Computed values

Ba₂AgSbO₆ (space group Fm3̄m) by r²SCAN (remark: the magnetic order is undecided) => maximum local magnetic moment 0.36 Bohr magnetons, magnetization 0.00 T, magnitude of the spin polarization at the Fermi level 0.0 %, energy of the lowest non-ferromagnetic order relative to the ferromagnetic state -0.9 meV per magnetic atom
Lu₂Zr₂N (space group P3̄m1) by r²SCAN => maximum local magnetic moment 0.23 Bohr magnetons, magnetization 0.12 T, magnitude of the spin polarization at the Fermi level 13 %, energy of the lowest non-ferromagnetic order relative to the ferromagnetic state 1 meV per magnetic atom
PbCuO₂ (space group Imma) by r²SCAN => maximum local magnetic moment 0.55 Bohr magnetons, magnetization 0.00 T, energy of the lowest non-ferromagnetic order relative to the ferromagnetic state -79 meV per magnetic atom
Cr2V3Se6 (space group C2/m) by r²SCAN => maximum local magnetic moment 2.89 Bohr magnetons, magnetization 0.00 T
Cs₃NaBr₂ (space group P3̄m1) by r2SCAN+rVV10 => maximum local magnetic moment 0.18 Bohr magnetons, magnetization 0.00 T, magnitude of the spin polarization at the Fermi level 0.0 %, energy of the lowest non-ferromagnetic order relative to the ferromagnetic state -21 meV per magnetic atom
Gd(NH₂)₃ (space group P6₃22) by r2SCAN+rVV10 => maximum local magnetic moment 6.90 Bohr magnetons, magnetization 0.00 T, energy of the lowest non-ferromagnetic order relative to the ferromagnetic state -1 meV per magnetic atom
LaMn₂B₂ (space group I4/mmm) by r²SCAN => maximum local magnetic moment 2.25 Bohr magnetons, magnetization 0.71 T, magnitude of the spin polarization at the Fermi level 38 %, energy of the lowest non-ferromagnetic order relative to the ferromagnetic state 36.3 meV per magnetic atom
Mn₅Co₂PtAs₂ (space group P4₂/mmc) by r²SCAN => maximum local magnetic moment 3.87 Bohr magnetons, magnetization 0.00 T, magnitude of the spin polarization at the Fermi level 0.0 %, energy of the lowest non-ferromagnetic order relative to the ferromagnetic state -154 meV per magnetic atom
Heusler Ru₂CrGe by PBE => maximum local magnetic moment 2.13 Bohr magnetons, magnetization 0.00 T, magnitude of the spin polarization at the Fermi level 0.0 %, energy of the lowest non-ferromagnetic order relative to the ferromagnetic state -54 meV per magnetic atom [measured: ordered moment = 1.45 μB (powder, for Cr, 5 K, neutron diffraction)]
ScCr₄N₅ (space group I4/m) by r2SCAN+rVV10 => maximum local magnetic moment 2.32 Bohr magnetons, magnetization 0.00 T, energy of the lowest non-ferromagnetic order relative to the ferromagnetic state -195.7 meV per magnetic atom
NiCr2O6 (space group P42/mnm) by r2SCAN+U => maximum local magnetic moment 1.53 Bohr magnetons, magnetization 0.55 T, magnitude of the spin polarization at the Fermi level 100 %
perovskite LuNiO₃ (space group Pnma) by PBE => maximum local magnetic moment 0.87 Bohr magnetons, magnetization 0.22 T, magnitude of the spin polarization at the Fermi level 69 %, energy of the lowest non-ferromagnetic order relative to the ferromagnetic state 1 meV per magnetic atom [measured: ordered moment = 1.4 μB (for Ni, the larger of two Ni sites' moments, at 2 K, by neutron diffraction, on a powder)]
ScIr₃B₂ (space group P6/mmm) by PBE => maximum local magnetic moment 0.23 Bohr magnetons, magnetization 0.05 T, magnitude of the spin polarization at the Fermi level 23 %, energy of the lowest non-ferromagnetic order relative to the ferromagnetic state 8 meV per magnetic atom
V₅O₄(PO₄)₂ (space group P1̄) by r2SCAN+rVV10 => maximum local magnetic moment 1.70 Bohr magnetons, magnetization 0.00 T, energy of the lowest non-ferromagnetic order relative to the ferromagnetic state -95 meV per magnetic atom
FePa₂O₆ (space group Immm) by r2SCAN+U => maximum local magnetic moment 3.63 Bohr magnetons, magnetization 0.00 T, energy of the lowest non-ferromagnetic order relative to the ferromagnetic state -2 meV per magnetic atom
LaNpIr3In (space group P-3m1) by r²SCAN => maximum local magnetic moment 3.51 Bohr magnetons, magnetization 0.00 T, magnitude of the spin polarization at the Fermi level 0.0 %, energy of the lowest non-ferromagnetic order relative to the ferromagnetic state -13.2 meV per magnetic atom
LuCoC (space group P4₂/mmc) by r²SCAN => maximum local magnetic moment 1.31 Bohr magnetons, magnetization 0.00 T, magnitude of the spin polarization at the Fermi level 0.0 %, energy of the lowest non-ferromagnetic order relative to the ferromagnetic state -55 meV per magnetic atom
Cr₂SeS₂ (space group P1̄) by r²SCAN => maximum local magnetic moment 2.71 Bohr magnetons, magnetization 0.00 T, energy of the lowest non-ferromagnetic order relative to the ferromagnetic state -8 meV per magnetic atom
K₃Fe₂Cl₉ (space group Cm) by r2SCAN+U => maximum local magnetic moment 3.99 Bohr magnetons, magnetization 0.00 T, energy of the lowest non-ferromagnetic order relative to the ferromagnetic state -88 meV per magnetic atom
LiGdW₂O₈ (space group I4̄) by r²SCAN => maximum local magnetic moment 6.89 Bohr magnetons, magnetization 0.54 T, energy of the lowest non-ferromagnetic order relative to the ferromagnetic state 0.0 meV per magnetic atom
NaMnF₅ (space group C2/m) by r²SCAN => maximum local magnetic moment 2.36 Bohr magnetons, magnetization 0.00 T, energy of the lowest non-ferromagnetic order relative to the ferromagnetic state -10 meV per magnetic atom
Mn₉O₈Cl₂ (space group P4̄m2) by r2SCAN+U (remark: the magnetic order is undecided) => maximum local magnetic moment 4.02 Bohr magnetons, magnetization 0.20 T, energy of the lowest non-ferromagnetic order relative to the ferromagnetic state -164 meV per magnetic atom
RbAlMoI₇ (space group C2/m) by r2SCAN+rVV10 => maximum local magnetic moment 2.15 Bohr magnetons, magnetization 0.00 T, energy of the lowest non-ferromagnetic order relative to the ferromagnetic state -214 meV per magnetic atom
CoNiSi (space group P6₃/mmc) by r²SCAN => maximum local magnetic moment 1.37 Bohr magnetons, magnitude of the spin polarization at the Fermi level 0.0 %